Simulation summary

DFT-r2SCAN run on BeCN2(110) slab (I-42d) finished: semilocal ionization energy = 7.08 eV, semilocal electron affinity χ = E_vac − EC = 2.19 eV
r2SCAN+rVV10 run on BiScS3 (Pnma) finished: shear modulus = 35 GPa, elastic modulus (E) = 90 GPa
DFT-r2SCAN run on La5Si2IF (C2/c) finished: ρ_calc = 5.74 g/cm3, E_hull (compound itself excluded from the hull) = 128 meV per atom, atomization energy per atom = 4.73 eV atom⁻¹, D(EF) = 0.75 per eV per atom
DFT-r2SCAN run on Cs8Zn11GeS16 (P1), no spin finished: ρ_calc = 4.15 g/cm3, atomization energy per atom = 3.13 eV atom⁻¹
DFT-r2SCAN run on LaPd4AuSi (P4/mmm) finished: magnetic moment = 0.00 μ_B/atom
DFT-r2SCAN run on PaVO5 (Pma2) finished: mean atomic volume = 13.5 Å^3/atom
DFT-r2SCAN run on Cs2B3C15(0001) slab (P6_3/mmc) finished: surface energy γ = 0.21 J m⁻²
DFT-r2SCAN run on Rb2MgZn2Si2H10(110) slab (C2/m) finished: surface energy γ = 0.18 J m⁻²
r2SCAN+U run on Rh2WO6 (P4_2/mnm) finished: K0 = 257 GPa
r2SCAN+rVV10 run on MgZn3O4 (Pmn21) finished: calculated band gap = 1.91 eV [expt.: MgZn3O4 (alloy, P63mc): band gap = 3.83 eV (film, optical absorption)]
DFT-PBEsol run on CsYHf2Zr2N6 (P-3m1) finished: calculated band gap = 0.00 eV
DFT-r2SCAN run on AgMn4Se8 (F-43m) finished: enthalpy of formation = -0.62 eV atom⁻¹
DFT-HSE06 run on Mg6Hf9N16 (P2) finished: calculated Eg (direct) = 1.58 eV, ρ_calc = 9.15 g/cm3, E_hull (compound itself excluded from the hull) = 32 meV per atom
DFT-r2SCAN run on HfTi2N3 (Pnma) finished: K0 = 281 GPa
DFT-r2SCAN run on Cu2Mg2(SO4)3 (Pbcn) finished: magnetic moment = 0.00 μ_B/atom
DFT (LDA) run on Sc4NbGe3(001) slab (I4/mcm) finished: surface energy γ = 1.73 J m⁻²